{"formula": "Zn2CdMgO4", "sg": "R3m, rhombohedral", "xc": "PBEsol", "volume [Å³/atom]": 13}
{"formula": "CaPtAl2", "sg": "R3m", "xc": "MS2", "density of states within about 0.2 eV of the Fermi level [states/eV per atom]": 0.408, "mean Fermi velocity [10⁵ m/s]": 7.136}
{"formula": "PbMg2SiP4", "sg": "I-4, tetragonal", "xc": "HISS", "computed smallest direct gap [eV]": 2.488, "hole mass (harmonic mean over directions) [m_e]": 0.361}
{"formula": "CuLu3O6", "sg": "P-1, triclinic", "case": "under uniaxial strain of +2% in the [100] direction", "xc": "PBEsol", "volume [Å³/atom]": 12}
{"formula": "MgZnCd2Te4", "sg": "Pm", "xc": "r²SCAN", "mean electronic relative permittivity": 6.754, "long-wavelength refractive index (mean over directions)": 2.599}
{"formula": "Nb2B", "sg": "R-3m, rhombohedral", "case": "keeping the Zr2B lattice", "xc": "r²SCAN", "density of states within about 0.2 eV of the Fermi level [states/eV per atom]": 1.116}
{"formula": "In2LaRbCl6", "sg": "R3, rhombohedral", "case": "+1.6% biaxial strain in (10-10), no Poisson relaxation", "xc": "PBEsol", "energy relative to the unstrained cell [meV/atom]": 1.429, "mean in-plane stress, positive in tension [GPa]": 0.387}
{"formula": "Na2LiRhCl6", "sg": "R3", "xc": "PET-OMat-S+D3(BJ) (machine-learned potential)", "volume [Å³/atom]": 23}
{"formula": "TiScBa2O6", "sg": "Fm-3m, cubic", "xc": "SevenNet-l3i5 (machine-learned potential)", "shear modulus (Hill average) [GPa]": 71.46, "Young's modulus (Hill average) [GPa]": 183.6, "elastic constant C11 [GPa]": 241.2, "elastic constant C12 [GPa]": 92.79, "elastic constant C44 [GPa]": 69.67, "Poisson's ratio (Hill average)": 0.285}
{"formula": "Zn2AuTa", "sg": "Fm-3m, cubic", "xc": "rSCAN", "formation energy [eV/atom]": 0.2}
{"formula": "ZnHgMgS3", "sg": "Pmm2, orthorhombic", "xc": "PBEsol", "remark": "doubtful", "static dielectric constant": 12}
{"formula": "Mo2GaC", "sg": "P-6m2", "xc": "PBEsol+DMFT", "largest lasting moment of a d shell in the paramagnet [μB]": 0.106, "largest instantaneous moment of a d shell [μB]": 1.752, "mass enhancement of the quasiparticles": 1.131}
{"formula": "MoN", "sg": "P63/mmc", "case": "+0.75% uniaxial strain along [0001]", "xc": "HSE12", "volume [Å³/atom]": 10, "measured": "unstrained MoN (P63mc): volume 10.01 Å³/atom (diffraction)"}
{"formula": "Ga2In2AsP2Sb", "sg": "P2, monoclinic", "case": "+2% biaxial strain in (100), no Poisson relaxation", "xc": "r²SCAN", "mean distance to the nearest neighbour [Å]": 2.526, "shortest distance from In to its first shell of neighbours [Å]": 2.606, "longest distance from In to its first shell of neighbours [Å]": 2.763}
{"formula": "InBPSb", "sg": "R3m, rhombohedral", "xc": "SevenNet-0 (machine-learned potential)", "remark": "doubtful: it relaxed to a cell whose proportions differ from the given one's by over 8%", "volume [Å³/atom]": 22}
{"formula": "MgZnSe2", "sg": "R-3m", "xc": "SG4", "bulk modulus [GPa]": 75}
{"formula": "MoWTaAs3", "sg": "R3, rhombohedral", "case": "keeping the TaWMoP3 lattice", "xc": "PBEsol", "computed band gap [eV]": 0.0}
{"formula": "Co3Mn3Zr3SiGe2", "sg": "Imm2, orthorhombic", "xc": "MACE-MPA-0 (machine-learned potential)", "bulk modulus [GPa]": 151}
{"formula": "GaAl4N5", "sg": "I4/m", "xc": "r2SCAN+D4", "electron effective mass [m_e]": 0.47}
{"formula": "CoIrW2", "sg": "I4/mmm, tetragonal", "xc": "RPA@r2SCAN", "formation energy [eV/atom]": -0.1}
{"formula": "Sr2CaO3", "sg": "P-3m1", "xc": "rigid-ion Morse (force field)", "volume [Å³/atom]": 16}
{"formula": "In3RhZr3Ge2", "sg": "P-62m, hexagonal", "xc": "HSE06", "remark": "doubtful: it includes the strain energy of another functional's geometry", "formation energy [eV/atom]": -0.5}
{"formula": "Hg5CdS2Se4", "sg": "P1, triclinic", "xc": "PBEsol", "volume [Å³/atom]": 28}
{"formula": "Al3NiRu2", "sg": "P-3m1, trigonal", "case": "7.5 GPa", "xc": "r²SCAN", "change in volume [%]": -3.312}
{"formula": "Sn2Pb4SeSTe4", "sg": "Cm, monoclinic", "xc": "SG4", "formation energy [eV/atom]": -0.4}
{"formula": "α-quartz SiO2", "sg": "P3221, trigonal", "case": "under uniaxial strain of +1% in the [0001] direction", "xc": "LDA", "computed smallest direct gap [eV]": 6.114, "measured": "unstrained SiO2 (P42/mnm): optical gap 8.75 eV (single crystal, 290 K, optical absorption threshold)"}
{"formula": "SnInMn2", "sg": "P4/mmm, tetragonal", "xc": "r²SCAN", "remark": "not the ground state", "magnetic moment [μB/atom]": 2.0}
{"formula": "PNO", "sg": "I212121", "xc": "revM11", "computed band gap [eV]": 12.2}
{"formula": "Ga2Al3As4Bi", "sg": "R3m, rhombohedral", "xc": "r²SCAN", "formation energy [eV/atom]": -0.4}
{"formula": "In5NP3As", "sg": "Imm2, orthorhombic", "xc": "GFN1-xTB (tight binding)", "lowest optical phonon at the zone centre (negative if imaginary) [cm⁻¹]": 26.70}
{"formula": "SnHgAg2S2Se2", "sg": "Fmm2, orthorhombic", "case": "(001) biaxial strain, ε = +1.2%", "xc": "HSE06", "computed smallest direct gap [eV]": 0.637, "energy relative to the unstrained cell [meV/atom]": 1.061, "mean in-plane stress, positive in tension [GPa]": 0.559}
{"formula": "SnMg2S3O", "sg": "Cm, monoclinic", "case": "+1.8% shear deformation between [001] and [010]", "xc": "HSE06", "remark": "without LO-TO splitting", "highest zone-center phonon [cm-1]": 573}